formula; symmetry; system; functional; remark; result; experimental value
PuPt2; No. 227; -; DFT-r2SCAN; doubtful: the average over energy may be far from the value at the Fermi level itself, and can even change the other way; DOS within ~0.2 eV of EF 1.645 states/eV per atom; -
hcp Fe; P63/mmc; +1.2% shear strain between [11-20] and [1-100]; DFT-HSE06; -; "DOS within ~0.2 eV of EF 0.815 states/eV per atom; Fermi velocity averaged over the Fermi surface 5.180 10⁵ m/s; elastic strain energy 1.092 meV per atom; shear component of the stress tensor 2.924 GPa"; -
ZrPb; No. 141; -; DFT (LDA); -; volume 23 Å³/atom; -
Ti4CuAl; No. 123; (110) in-plane biaxial strain of -1.5%; LDA (VWN); -; DOS within ~0.2 eV of EF 0.903 states/eV per atom; -
WMo3S4Te4; P-6m2; -; SevenNet-0+D3(BJ) (machine-learned potential); -; volume 21 Å³/atom; -
Ag4Mg5Tl; No. 123; -; DFT-r2SCAN; -; "a-axis lattice constant 3.290 Å; c lattice constant 17.69 Å; crystal density 6.568 g cm⁻³; mean NN distance 2.890 Å; minimum first-shell coordination distance d_min of Mg 2.850 Å; longest Mg bond length in the first coordination shell 3.314 Å"; -
CrGeAl2; I4/mmm; -; DFT (LDA); -; net spin moment 0.0 μ_B/atom; -
C4H5BrN2O; No. 2; -; PET-OMat-S+D3(BJ) (machine-learned potential); -; volume 11 Å³/atom; volume 11.53 Å³/atom (293 K, diffraction)
VNi3Se4; No. 44; -; PBEsol+DMFT; -; "largest long-lived d-shell local moment in the paramagnetic state 1.150 μ_B; maximum instantaneous local moment of a d shell 2.132 μ_B; mass enhancement m*/m 1.792"; -
NaLiZnS2; No. 156; -; DFT-PBEsol; -; ΔEf -1.1 eV per atom; -
LaRu2AsP; No. 107; -; DFT-r2SCAN; without LO-TO splitting; highest phonon wavenumber at q = 0 (without LO–TO splitting) 354 cm⁻¹; -
In2AlP3; Imm2; on the lattice of In2AlAs3; DFT-PBEsol; -; me* 0.06 m_0; -
CdMg5S5Se; No. 156; -; PET-OMAD-S (machine-learned potential); without LO-TO splitting; highest phonon wavenumber at q = 0 (without LO–TO splitting) 380 cm⁻¹; -
Li2MgSiS2Te2; C2; -; DFT-PBEsol; -; lowest optical phonon frequency at Γ (imaginary shown as negative) 59.13 cm⁻¹; -
C17H10N5O8Se4; P-1; -; rVV10; -; volume 12 Å³/atom; -
Cd2Sn2PSb3; No. 5; -; WC; -; computed bandgap energy 0.0 eV; -
TiPtO4; No. 10; -; HSE06+D3(BJ); doubtful: it includes the strain energy of another functional's geometry; total energy with respect to the Imm2 structure -7.36 meV per atom; -
Cr3Au5; No. 65; (001) in-plane biaxial strain of -1.5%; DFT-r2SCAN; not the ground state; net spin moment 1.6 μ_B/atom; -
Cu4FeAl5; No. 123; -; EAM (force field); -; lowest optical phonon frequency at Γ (imaginary shown as negative) 66.98 cm⁻¹; -
Nb2Sn3S2Se8; No. 156; -; r2SCAN+rVV10; -; ΔEf -0.6 eV per atom; -
dizirconium silicide; No. 140; uniaxial strain ∥ [110]: +2.4%; TPSS; -; DOS within ~0.2 eV of EF 0.507 states/eV per atom; -
CaZnTi4O8; No. 38; -; BEEF-vdW; doubtful: it includes the strain energy of another functional's geometry; ΔEf -2.7 eV per atom; -
Mn6ZnSn; P-6m2; on the lattice of Mn6ZnGe; DFT-PBEsol; -; "DOS within ~0.2 eV of EF 1.374 states/eV per atom; spin polarization near the Fermi level 59.79 %; largest atomic spin magnetic moment 1.005 μ_B"; -
InBN2; No. 160; -; DFT-r2SCAN; -; volume 11 Å³/atom; -